First-principles data

Compound	Symmetry	System	Method	Remark	Result	measured
α-quartz SiO2	P3221	-	r2SCAN+D4	-	volume 12.4 Å³/atom	volume 12.56 Å³/atom (298 K, diffraction)
MgZnW2O8	P2	+2.4% axial strain in the [001] direction	PBEsol	doubtful	directionally averaged hole effective mass (harmonic mean) 2.259 m0	-
Sr2BiTaO6	R-3	(0001) biaxial strain, ε = +2%	optB88-vdW	-	calculated bandgap energy 2.42 eV	-
SbAs7	Pm	(100) biaxial strain, ε = +0.5%	PBE+D3(BJ)	doubtful	D(E) averaged from about 0.2 eV below to about 0.2 eV above EF 0.099 states/eV per atom	-
AlIn2Ga3N6	Cm	-	PBE	-	volume 12.9 Å³/atom	-
Ga4SbAs3	P-43m	-	PBE	-	volume 25.6 Å³/atom	-
Sb4S3Te3	-	sheet, both in-plane lattice constants changed by +1%	PBE	doubtful	directionally averaged hole effective mass (harmonic mean) 0.417 m0	-
RuNiSi4	R-3m	-	PET-OMat-S (machine-learned potential)	without LO-TO splitting	highest phonon wavenumber at q = 0 (without LO–TO splitting) 344 cm^-1	-